Simulation summary

crystal & symmetry & functional & bulk modulus B$_{0}$ [GPa] & expt. \\
\hline
FeCoNi2 & Pmm2 & MACE-MPA-0 (machine-learned potential) & 194 & - \\
delta-vanadium(III) nitride & - & PBE & 314 & VN (Fm-3m): bulk modulus 267.7 GPa (film, from elastic constants measured by line-focus acoustic microscopy) \\
Sc$_{3}$Al$_{2}$N$_{5}$ & I4/mmm & PBE & 206 & - \\
Ni9Pt2Co & P4/mmm & EAM (force field) & 200 & - \\